DFT (PBEsol) predicts that Fe6Co3SiGe2 in C2/m (remark: doubtful: it relaxed to a cell whose proportions differ from the given one's by over 8%) has a volume per atom of 11.1 A^3/atom. TPSS gives ZrSc in Pmma (1/1 SL) a volume per atom of 23.2 A^3/atom. DFT (PBEsol) predicts that TiWCN in Amm2 has a volume per atom of 10.0 A^3/atom. PET-MAD-S 1.6 (machine-learned potential) gives Cs2AgCl in Cmcm a volume per atom of 43.6 A^3/atom. DFT (r2SCAN) gives SrRu2BGe2 in P4/mmm a volume per atom of 16.5 A^3/atom. HISS predicts that L11 PdAg in R-3m has a volume per atom of 16.4 A^3/atom. When unstrained MoP (P-6m2) is measured, the volume is 14.35 Å³/atom (diffraction). PET-MAD-S 1.6 (machine-learned potential) predicts that MoP in P-6m2 (under uniaxial strain of +0.8% in the [1-100] direction) has a volume per atom of 14.5 A^3/atom. r²SCAN-L predicts that TiTaNbAl5 in P4/mmm has a volume per atom of 16.0 A^3/atom.